{"compound": "Cd2Zn4S3Te3", "space_group": "P3m1", "method": "Hartree-Fock", "calculated maximum gap around the Fermi energy [eV]": 6.573, "calculated occupied-unoccupied gap [eV]": 6.573}
{"compound": "orthorhombic CaAl₂Se₄", "space_group": "Cccm, No. 66", "system": "In_Al center, 1 in every 12 substituted", "method": "r²SCAN", "calculated maximum gap around the Fermi energy [eV]": 3.115, "calculated occupied-unoccupied gap [eV]": 3.115}
{"compound": "monoclinic WMo₃S₆Te₂", "space_group": "Pm, No. 6", "system": "V_Te⁰ center (next to 3 Mo), 24-atom supercell", "method": "evGW0@r2SCAN", "calculated maximum gap around the Fermi energy [eV]": 0.589, "calculated occupied-unoccupied gap [eV]": 0.589}
{"compound": "triclinic K₂MgH₄Cr₂O₁₀", "space_group": "P1̄, No. 2", "method": "HSE", "calculated maximum gap around the Fermi energy [eV]": 4.267, "calculated occupied-unoccupied gap [eV]": 4.267}
{"compound": "rhombohedral Cs₅AuAs₂", "space_group": "R3̄m, No. 166", "system": "Cd_Au center, 1 in every 4 substituted", "method": "HSE", "calculated maximum gap around the Fermi energy [eV]": 1.078, "calculated occupied-unoccupied gap [eV]": 0.000}
{"compound": "monoclinic Sc₃InAl₃N₇", "space_group": "Cm, No. 8", "method": "HSE", "calculated maximum gap around the Fermi energy [eV]": 2.614, "calculated occupied-unoccupied gap [eV]": 2.614}
{"compound": "rhombohedral uranyl difluoride (UO₂F₂)", "space_group": "R3̄m, No. 166", "system": "S_O center, 1 in every 14 substituted", "method": "r2SCAN0", "calculated maximum gap around the Fermi energy [eV]": 4.118, "calculated occupied-unoccupied gap [eV]": 4.118}
{"compound": "monoclinic Y₅ScN₆", "space_group": "C2/m, No. 12", "method": "CAM-B3LYP", "calculated maximum gap around the Fermi energy [eV]": 3.873, "calculated occupied-unoccupied gap [eV]": 3.873}
{"compound": "TlCuBiCl6", "space_group": "C2", "system": "neutral Cl interstitial, 27-atom cell", "method": "GGA-PBEsol", "calculated maximum gap around the Fermi energy [eV]": 2.408, "calculated occupied-unoccupied gap [eV]": 0.000}
{"compound": "CsLaCdTe3", "space_group": "Cmcm", "system": "neutral Te vacancy (4-fold site), 36-atom cell", "method": "HSE", "calculated maximum gap around the Fermi energy [eV]": 2.044, "calculated occupied-unoccupied gap [eV]": 2.044}
{"compound": "tetragonal ordered Ge₀.₂Si₀.₈", "space_group": "I4̄m2, No. 119", "method": "HSE", "calculated maximum gap around the Fermi energy [eV]": 1.059, "calculated occupied-unoccupied gap [eV]": 1.059, "experiment": "Ge0.2Si0.8 (alloy, amorphous): optical gap 1.62 eV (film, hydrogenated (a-Si1-xGex:H), glow discharge)"}
{"compound": "trigonal MgPb₂Se₃", "space_group": "P3̄m1, No. 164", "method": "B3PW91", "calculated maximum gap around the Fermi energy [eV]": 1.055, "calculated occupied-unoccupied gap [eV]": 1.055}
{"compound": "triclinic Cs₂Hg₃Sn₂S₈", "space_group": "P1̄, No. 2", "system": "Ga_Hg center (3-fold site), 1 in every 6 substituted", "method": "HSE", "calculated maximum gap around the Fermi energy [eV]": 2.248, "calculated occupied-unoccupied gap [eV]": 0.000}
{"compound": "orthorhombic CdZn₅O₆", "space_group": "C222, No. 21", "method": "r2SCAN+D4", "calculated maximum gap around the Fermi energy [eV]": 0.839, "calculated occupied-unoccupied gap [eV]": 0.839}
{"compound": "trigonal Ba₅Nb₄O₁₅", "space_group": "P3̄m1, No. 164", "system": "Ru_Nb center (6-fold site), 1 in every 4 substituted", "method": "HSE", "remark": "doubtful", "calculated maximum gap around the Fermi energy [eV]": 2.399, "experiment": "undoped Ba5Nb4O15 (P-3m1): band gap 3.8 eV"}
{"compound": "rhombohedral RbLaTl₂I₆", "space_group": "R3, No. 146", "system": "In_Tl center (site 1 of 2), 1 in every 6 substituted", "method": "HSE", "calculated maximum gap around the Fermi energy [eV]": 3.627, "calculated occupied-unoccupied gap [eV]": 3.627}
{"compound": "Rb2CdNiF6", "space_group": "Fm-3m", "system": "neutral F vacancy, 30-atom cell", "method": "HSE", "remark": "not the ground state", "calculated maximum gap around the Fermi energy [eV]": 2.658, "calculated occupied-unoccupied gap [eV]": 1.110, "M_tot per cell [μB]": 5, "highest spin magnetic moment among all atomic sites [μB]": 1.792}
{"compound": "Rb4AuBr3", "space_group": "Cmmm", "method": "AM05", "calculated maximum gap around the Fermi energy [eV]": 3.491, "calculated occupied-unoccupied gap [eV]": 3.491}
{"compound": "monoclinic silicon dioxide (SiO₂)", "space_group": "Cc, No. 9", "method": "AM05", "calculated maximum gap around the Fermi energy [eV]": 5.855, "calculated occupied-unoccupied gap [eV]": 5.855, "experiment": "SiO2 (P3121): band gap 8.6 eV (XPS valence edge plus core-level electron energy loss onset)"}
{"compound": "Be2CuGaS4", "space_group": "I-42m", "method": "HSE", "calculated maximum gap around the Fermi energy [eV]": 3.442, "calculated occupied-unoccupied gap [eV]": 3.442}
{"compound": "CdZn3STe3", "space_group": "Pmm2", "system": "Sb substituting for Te (next to 2 Cd and 2 Zn), 1 in 12", "method": "LC-ωPBE", "remark": "doubtful", "calculated maximum gap around the Fermi energy [eV]": 4.711, "M_tot per cell [μB]": 1}
{"compound": "monoclinic Cd₇HgS₇Se", "space_group": "Cm, No. 8", "method": "HSE", "calculated maximum gap around the Fermi energy [eV]": 1.816, "calculated occupied-unoccupied gap [eV]": 1.816}
{"compound": "Ba2Mn2As2O", "space_group": "C2/m", "method": "HSE", "calculated maximum gap around the Fermi energy [eV]": 1.631, "calculated occupied-unoccupied gap [eV]": 1.631, "highest spin magnetic moment among all atomic sites [μB]": 4.005}
{"compound": "rhombohedral InAl₄P₃Sb₂", "space_group": "R3m, No. 160", "system": "Sn_In center, 1 in every 4 substituted", "method": "r²SCAN", "calculated maximum gap around the Fermi energy [eV]": 0.453, "calculated occupied-unoccupied gap [eV]": 0.000}
{"compound": "Bi₂In₂Sb₂Te₉", "system": "Cd_Bi center in a sheet, 1 in every 4 substituted", "method": "GGA-PBEsol", "calculated maximum gap around the Fermi energy [eV]": 0.355, "calculated occupied-unoccupied gap [eV]": 0.000}
{"compound": "orthorhombic selenium(IV) oxide (SeO₂)", "space_group": "Pmc2₁, No. 26", "system": "Ga_Se center (site 2 of 2), 1 in every 8 substituted", "method": "HSE06+D3(BJ)", "remark": "doubtful", "calculated maximum gap around the Fermi energy [eV]": 3.181}
{"compound": "KCuC2", "space_group": "P42/mmc", "system": "Ba substituting for K, 1 in 8", "method": "MS1", "calculated maximum gap around the Fermi energy [eV]": 1.838, "calculated occupied-unoccupied gap [eV]": 0.000}
{"compound": "monoclinic Ga₂BAs₂Sb", "space_group": "Cm, No. 8", "method": "HSE", "calculated maximum gap around the Fermi energy [eV]": 1.314, "calculated occupied-unoccupied gap [eV]": 1.314}
{"compound": "monoclinic CdSnSiO₅", "space_group": "C2/c, No. 15", "method": "HSE", "calculated maximum gap around the Fermi energy [eV]": 4.177, "calculated occupied-unoccupied gap [eV]": 4.177}
{"compound": "tetragonal ordered Rb₀.₅Li₀.₅Br", "space_group": "P4/nmm, No. 129", "system": "Se_Br center (6-fold site), 1 in every 16 substituted", "method": "HISS", "remark": "doubtful: the cell's symmetry or starting geometry may have kept it from a lower structure", "calculated maximum gap around the Fermi energy [eV]": 3.846, "calculated occupied-unoccupied gap [eV]": 0.000}
{"compound": "MgTa2O6", "space_group": "P42/mnm", "method": "DFT-LDA", "calculated maximum gap around the Fermi energy [eV]": 2.830, "calculated occupied-unoccupied gap [eV]": 2.830, "experiment": "band gap 4.28 eV (absorption edge in optical transmission)"}
{"compound": "monoclinic ordered ZnSe₀.₃₇₅Te₀.₆₂₅", "space_group": "Cm, No. 8", "system": "Bi_Te center (site 5 of 5), with 10% bismuth", "method": "BEEF-vdW", "calculated maximum gap around the Fermi energy [eV]": 0.220, "calculated occupied-unoccupied gap [eV]": 0.000}